{"formula": "hexagonal PtPb", "xc": "LAK", "lattice constant a [Å]": 4.494, "lattice constant c [Å]": 5.637, "experiment": "a = 4.26, c = 5.47 Å (powder X-ray diffraction)"}
{"formula": "A15 Nb₃Ge", "xc": "HSEsol", "net magnetic moment [μB per atom]": 0.2}
{"formula": "alpha-NbO₂", "xc": "HSEsol", "bulk modulus [GPa]": 260, "experiment": "bulk modulus = 230 GPa (distorted rutile (alpha), powder, equation of state from x-ray diffraction)"}
{"formula": "Ba₂ZnWO₆ (barium zinc tungsten oxide)", "sg": "Fm-3m", "case": "r2SCAN-optimized structure", "xc": "r2SCAN with spin-orbit coupling", "computed band gap [eV]": 3.4}
{"formula": "Co2MnSn", "sg": "Fm-3m", "xc": "RPBE", "lattice constant a [Å]": 6.042, "experiment": "a = 6 Å (L21, 298 K)"}
{"formula": "Ba₃Sr₂Ti₅O₁₅ (barium strontium titanium oxide)", "sg": "C2/m", "xc": "LDA", "remark": "of the electrons alone, at long wavelengths", "refractive index": 2.56, "birefringence": 0.00291, "experiment": "Ba0.6Sr0.4TiO3 (alloy, Pm-3m): refractive index = 2.2 (film, at 790 nm)"}
{"formula": "CeCu2Si2", "sg": "I4/mmm", "xc": "RPBE", "lattice constant a [Å]": 4.117, "lattice constant c [Å]": 9.930, "experiment": "a = 4.094, c = 9.93 Å (ThCr2Si2 type, 298 K)"}
{"formula": "CeIn3", "sg": "Pm-3m", "xc": "PBE", "spin moment of Ce [μB]": 0.80, "experiment": "ordered moment = 0.5 μB (cubic AuCu3 type, for Ce, neutron diffraction)"}
{"formula": "EuB₆ (europium boride)", "sg": "Pm-3m", "xc": "PBE", "lattice constant a [Å]": 4.155, "experiment": "a = 4.186 Å (CaB6 type, 300 K)"}
{"formula": "CoSb₃ (cobalt antimonide)", "sg": "Im-3", "xc": "PBE", "elastic constant C33 [GPa]": 182, "elastic constant C44 [GPa]": 49.7, "elastic constant C66 [GPa]": 49.7}
{"formula": "Ce₆Si₄S₁₇", "sg": "P-1", "xc": "r2SCAN+rVV10", "net magnetic moment [μB per atom]": 0.1}
{"formula": "Tl3AsSe3", "sg": "R3m", "xc": "RPBE", "remark": "it relaxed far from the starting structure", "formation energy [eV per atom]": -0.3}
{"formula": "scheelite-type CaMoO₄", "xc": "r2SCAN+D3", "remark": "the highest of several in any direction", "LO phonon at Γ [cm⁻¹]": 921}
{"formula": "delta-TiN", "xc": "PBE", "volume [Å³ per atom]": 10, "experiment": "volume = 9.51 Å³/atom (diffraction)"}
{"formula": "RbFeMo₂O₈ (rubidium iron molybdenum oxide)", "sg": "P-3m1", "xc": "BLYP", "remark": "in its own antiferromagnetic order", "net magnetic moment [μB per atom]": 0.0}
{"formula": "hexagonal Ce₂O₃", "xc": "PBE0", "formation energy [eV per atom]": -3.6, "experiment": "formation enthalpy = -435 kcal/mol (La2O3 type, 298 K)"}
{"formula": "CoP", "sg": "Pnma", "xc": "PBE0", "spin moment of Co [μB]": 0.38}
{"formula": "BaCu₂GeS₄", "sg": "P3₁21", "xc": "r²SCAN", "volume [Å³ per atom]": 22, "experiment": "BaCu2GeS4 (P31): volume = 21.65 Å³/atom (diffraction)"}
{"formula": "LaAgSb2", "sg": "P4/nmm", "xc": "LAK", "volume [Å³ per atom]": 29}
{"formula": "CsInTe₂ (cesium indium telluride)", "sg": "C2/c", "xc": "optB86b-vdW", "formation energy [eV per atom]": -0.7}
{"formula": "Li2In2SiSe6", "sg": "Cc", "xc": "r2SCANh", "formation energy [eV per atom]": -0.9}
{"formula": "KBiSe₂ (potassium bismuth selenide)", "sg": "R-3m", "xc": "SCAN", "lattice constant a [Å]": 4.271, "lattice constant c [Å]": 22.977, "experiment": "a = 4.264, c = 23.029 Å (298 K, synchrotron powder diffraction)"}
{"formula": "sylvite (KCl)", "xc": "r2SCAN0", "highest phonon at Γ with LO-TO splitting [cm⁻¹]": 211, "LO phonon at Γ [cm⁻¹]": 211, "experiment": "zone-centre LO phonon = 212 cm⁻¹ (derived from TO frequency and measured dielectric constants, Lyddane-Sachs-Teller relation)"}
{"formula": "GdB6", "sg": "Pm-3m", "xc": "HSE06", "bulk modulus [GPa]": 182, "experiment": "bulk modulus = 190 GPa (single crystal, 298 K, X-ray compression)"}
{"formula": "spinel Yb₂CdS₄", "case": "r2SCAN-optimized structure", "xc": "HSE06", "computed band gap [eV]": 2.1, "experiment": "band gap = 2.5 eV (spinel)"}
{"formula": "CeRu₄Sb₁₂ (cerium ruthenium antimonide)", "sg": "Im-3", "xc": "PBE+D3", "elastic constant C33 [GPa]": 217, "elastic constant C44 [GPa]": 47.8, "elastic constant C66 [GPa]": 47.8}
{"formula": "tetragonal BiOCl", "sg": "P4/nmm", "case": "on the r2SCAN+rVV10 structure", "xc": "PBE0", "computed least direct gap [eV]": 4.81, "experiment": "smallest direct gap = 3.5 eV (298 K, optical absorption)"}
{"formula": "brownmillerite Ca₂Fe₂O₅", "xc": "HSE06+D3", "formation energy [eV per atom]": -2.4, "experiment": "formation enthalpy = -511.3 kcal/mol (298 K)"}
{"formula": "Ba₃InS₄Cl", "sg": "I4/mcm", "case": "geometry from r2SCAN plus rVV10 nonlocal correlation", "xc": "LAK", "computed band gap [eV]": 3.6}
{"formula": "LaPO4", "sg": "P21/c", "xc": "SCAN", "volume [Å³ per atom]": 13, "experiment": "volume = 12.74 Å³/atom (diffraction)"}
{"formula": "B1 HfN", "xc": "vdW-DF3-opt2", "volume [Å³ per atom]": 12, "experiment": "volume = 11.53 Å³/atom (diffraction)"}
{"formula": "RbBO₂", "sg": "R-3c", "xc": "PBEsol", "volume [Å³ per atom]": 16, "experiment": "volume = 16.12 Å³/atom (293 K, diffraction)"}